[r2SCAN+rVV10] titanite-type CaGe2O5 in C2/c: calculated maximum bandgap in the neighbourhood of the Fermi energy = 3.540 eV, calculated occupied-unoccupied gap = 3.540 eV
[DFT-LDA] Sc2BiSbTe6 in P1, Y at the Sc position (Y_{Sc}) (site 2 of 2), 1/6 substitution: calculated maximum bandgap in the neighbourhood of the Fermi energy = 0.685 eV, calculated occupied-unoccupied gap = 0.685 eV
[DFT (PBEsol)] orthorhombic strontium hafnate in Pnma, Mn at the Hf position (Mn_{Hf}), 1/8 substitution: calculated maximum bandgap in the neighbourhood of the Fermi energy = 1.772 eV, calculated occupied-unoccupied gap = 1.772 eV; vs experiment: SrHfO3 (Pnma): band gap = 6.1 eV (film, spectroscopic ellipsometry)
[HSE06 hybrid DFT] BeCN2 in I-42d, As at the N position (As_{N}), 1/24 substitution: calculated maximum bandgap in the neighbourhood of the Fermi energy = 3.946 eV, calculated occupied-unoccupied gap = 3.946 eV
[HISS] Pb6SSe4Te in P1, neutral Pb self-interstitial (Pb_{i}), 36 atoms per supercell: calculated maximum bandgap in the neighbourhood of the Fermi energy = 0.490 eV, calculated occupied-unoccupied gap = 0.490 eV
[HSE06 hybrid DFT] Na10Pd5S9O in P1, middle one of the dopant pairs: calculated maximum bandgap in the neighbourhood of the Fermi energy = 2.131 eV, calculated occupied-unoccupied gap = 2.131 eV, pairwise interaction energy ΔE_int (positive = repulsive) = -0.073 eV
[DFT-LDA] Sc4In3N7 in Immm, neutral missing Sc atom (v_{Sc}) (site 1 of 2), 28 atoms per supercell: calculated maximum bandgap in the neighbourhood of the Fermi energy = 1.754 eV, calculated occupied-unoccupied gap = 0.000 eV
[DFT-LDA] Ga2Al4P3As3 in Pm: calculated maximum bandgap in the neighbourhood of the Fermi energy = 1.198 eV, calculated occupied-unoccupied gap = 1.198 eV
[HSE06 hybrid DFT] ordered Mg0.75Zn0.25O in P-43m, Cl at the O position (Cl_{O}), 1/16 substitution: calculated maximum bandgap in the neighbourhood of the Fermi energy = 4.041 eV, calculated occupied-unoccupied gap = 0.000 eV
[HSE06 hybrid DFT] Ba4CoTaO8 in Cmmm (remark: doubtful): calculated maximum bandgap in the neighbourhood of the Fermi energy = 2.816 eV
[DD-r2SCANH] LiInP2O7 in P21, neutral Li interstitial, 44-atom cell: calculated maximum bandgap in the neighbourhood of the Fermi energy = 4.345 eV, calculated occupied-unoccupied gap = 3.493 eV, net spin magnetisation per cell = 1 Bohr magnetons, maximum local spin moment = 0.262 Bohr magnetons
[r2SCAN+D3(BJ)-ATM] La2Hf3O9 in I23, In substituting for Hf, 1 in 6: calculated maximum bandgap in the neighbourhood of the Fermi energy = 2.732 eV, calculated occupied-unoccupied gap = 0.480 eV